{"formula": "monoclinic cupric molybdate (CuMoO₄)", "sg": "#8", "xc": "r²SCAN", "volume per atom [Å3/atom]": 15.3, "measured": "CuMoO4 (P-1): volume = 12.68 Å³/atom (diffraction)"}
{"formula": "monoclinic Dy₉S₈F₁₁", "sg": "#12", "xc": "r²SCAN+rVV10", "volume per atom [Å3/atom]": 15.1}
{"formula": "cubic In₃AlAs₄", "sg": "#215", "xc": "r²SCAN+rVV10", "volume per atom [Å3/atom]": 26.6}
{"formula": "tetragonal V₄O₅", "sg": "#87", "xc": "r²SCAN", "volume per atom [Å3/atom]": 9.9}
{"formula": "rhombohedral ScSbTe₃", "sg": "#160", "xc": "r²SCAN+rVV10", "volume per atom [Å3/atom]": 31.2}
{"formula": "cubic Nd₂CdTe₄", "sg": "#227", "xc": "r²SCAN+rVV10", "volume per atom [Å3/atom]": 37.4}
{"formula": "orthorhombic Zn₂MnO₃", "sg": "#36", "xc": "HSE06", "volume per atom [Å3/atom]": 12.4}
{"formula": "tetragonal HfMn₂Co₄Si", "sg": "#123", "xc": "r²SCAN", "volume per atom [Å3/atom]": 12.3}
{"formula": "tetragonal triberyllium diphosphide (Be₃P₂)", "sg": "#122", "xc": "r²SCAN+rVV10", "volume per atom [Å3/atom]": 13.1}
{"formula": "tetragonal NaZn₉Ga₂", "sg": "#141", "xc": "r²SCAN", "volume per atom [Å3/atom]": 16.0}
{"formula": "trigonal LiNb₂O₄", "sg": "#164", "xc": "r²SCAN", "volume per atom [Å3/atom]": 10.9}
{"formula": "K5TeSe2", "sg": "I4/m", "xc": "HSE06+D3", "volume per atom [Å3/atom]": 30.6}
{"formula": "rhombohedral NbMo₂C₂", "sg": "#166", "xc": "r²SCAN", "volume per atom [Å3/atom]": 12.0}
{"formula": "orthorhombic Be₄AlPSe₄", "sg": "#36", "xc": "HSE06", "volume per atom [Å3/atom]": 17.8}
{"formula": "orthorhombic ScW₂B₄", "sg": "#71", "xc": "PBEsol", "volume per atom [Å3/atom]": 9.8}
{"formula": "α-copper(II) orthovanadate", "sg": "#2", "xc": "r²SCAN+U", "volume per atom [Å3/atom]": 11.9, "measured": "volume = 11.98 Å³/atom (diffraction)"}
{"formula": "BNH", "sg": "C2/m", "xc": "r²SCAN+rVV10", "volume per atom [Å3/atom]": 8.9}
{"formula": "Re3H", "sg": "P-31m", "xc": "r²SCAN", "volume per atom [Å3/atom]": 11.5}
{"formula": "hexagonal WTeSe", "sg": "#187", "xc": "HSE06+D3", "volume per atom [Å3/atom]": 20.9}
{"formula": "orthorhombic BeCo₂O₄", "sg": "#62", "xc": "r²SCAN+U+rVV10", "volume per atom [Å3/atom]": 8.1}
{"formula": "tetragonal Ba₅ZrNb₃O₁₃", "sg": "#107", "xc": "r²SCAN", "volume per atom [Å3/atom]": 14.8}
{"formula": "rhombohedral silicon(IV) sulfide (SiS₂)", "sg": "#160", "xc": "rev-vdW-DF2", "volume per atom [Å3/atom]": 17.8, "measured": "SiS2 (I-42d): volume = 21.34 Å³/atom (diffraction)"}
{"formula": "monoclinic hafnium titanate (HfTiO₄)", "sg": "#13", "xc": "HSE06", "volume per atom [Å3/atom]": 11.0}
{"formula": "rhombohedral Lu₂Sc₆MgIr₉", "sg": "#148", "xc": "r²SCAN", "volume per atom [Å3/atom]": 16.8}